formula & symmetry & method & average volume per atom [A^3/atom] & experiment \\
\hline
B2 RbI & - & DFT-r2SCAN & 43.6 & RbI (Fm-3m): volume = 49.47 Å³/atom (diffraction) \\
WMoCSi & Pmm2 & DFT-PBEsol & 12.7 & - \\